r²SCAN predicts that BaCa2H6 [P-62m] has a minimum directional electron effective mass of 0.72 m₀, a m*e along the heaviest axis of 1.86 m₀, a m*_DOS,e of 2.88 m₀, an interband spacing to the next-higher band at the electron band edge of 1.04 eV, a closest approach in energy of the next band to the lowest conduction band in the vicinity of the CBM of 0.72 eV and a hole effective mass in the lightest direction of 0.91 m₀.
r2SCAN, from the Fermi surface predicts that Nb5Pt3 [C2] has a direction-averaged plasma frequency of 1.58 eV.
r2SCAN+rVV10, at 300 K with vibrations predicts that rock-salt LaSe [Fm-3m] has a vibrationally corrected r²SCAN volume at 300 K of 28.37 Å³/atom. Experiment gives LaSe (Fm-3m) a volume of 27.82 Å³/atom (diffraction).
HSE06 predicts that RbNa2PO4 [I-42m] has a calculated Eg^dir of 6.21 eV.
HSE06 predicts that Ag4PbSI4 [P3m1] has a calculated Eg^dir of 2.05 eV.
HSE06 gives Re3BeAlSi4 [I4mm] a calculated Eg^dir of 0.64 eV and a density of 10.34 g cm⁻³.
r²SCAN predicts that tetragonal magnesium orthotitanate has a net magnetization of 0.00 μB/atom.
r²SCAN gives DySbOS2 [Pmn21] a density of 5.78 g cm⁻³ and an E_compound − E_competing phases of 27 meV atom⁻¹.
a calculation of effective masses (r2SCAN on HSE06+D3's structure, without spin-orbit coupling) predicts that magnesium indium selenide (MgIn2Se4) [R-3m] has an average hole effective mass of 2.40 m₀, a m*_DOS,e of 0.14 m₀, a minimum directional electron effective mass of 0.14 m₀, a m*e along the heaviest axis of 0.16 m₀, an interband spacing to the next-higher band at the electron band edge of 1.27 eV and a density of states effective mass of holes mdh of 7.66 m₀.
isotropic Eliashberg theory in PBEsol predicts that CaAc3P2Te2 [R-3m] has an isotropic Eliashberg Tc of 0.0 K.
HSE06 gives CsAlTe2 [I-42d] a calculated Eg^dir of 3.03 eV, a density of 4.27 g cm⁻³ and an E_compound − E_competing phases of 66 meV atom⁻¹.
GGA-PBEsol gives Ti3Be4B4 [I4/mmm] an E_f of -0.58 eV per atom.
r²SCAN gives La3FeN4 [Pmmm] an E_f of -1.28 eV per atom.
HSE06 gives SnSeS [P21/m] a calculated Eg^dir of 1.69 eV.
r²SCAN predicts that VCuBe4 [P-3m1] has a volume per atom of 9.3 Å³/atom.
HSE06 predicts that CsBiO2 [C2/c] has a calculated band gap Eg of 3.32 eV.
r²SCAN predicts that Rb3(CO3)F [R-3c] has a clamped-ion dielectric permittivity ε(∞) of 2.27, a lowest zone-centre optical mode frequency of 43 cm⁻¹ and an ω_max(Γ) with LO–TO splitting of 1440 cm⁻¹.
a calculation of effective masses (r2SCAN on HSE06's structure, without spin-orbit coupling) predicts that Li2SiN2 [P-3m1] has a hole effective mass in the lightest direction of 0.41 m₀, a mh* along the heaviest direction of 2.30 m₀, a density of states effective mass of holes mdh of 3.26 m₀, an energy separation to the next band at the valence band maximum of 0.18 eV and a minimum splitting between the top two valence bands near the VBM of 0.01 eV.
r²SCAN predicts that ordered NaBr0.2Cl0.8 [R-3m] has a calculated band gap Eg of 5.05 eV.
r²SCAN gives RbCu4PoS2 [P4mm] an E_f of -0.39 eV per atom.
r2SCAN, from the optical spectrum predicts that BaAl4 [I4/mmm] has an intraband plasma frequency of 3.94 eV.
r²SCAN gives Li2NiH2 [I4/mmm] a calculated band gap Eg of 0.00 eV.
GGA-PBEsol predicts that AlB2-type TiB2 [P6/mmm] has a PBEsol temperature derivative of pressure at constant volume and 300 K of 3.70 MPa/K and an absolute value of the mean linear thermal expansion coefficient at 300 K (PBEsol) of 4.8 ppm/K.
isotropic Eliashberg theory in PBEsol gives La3AlCl3 [Pm-3m] an isotropic Eliashberg Tc of 0.0 K.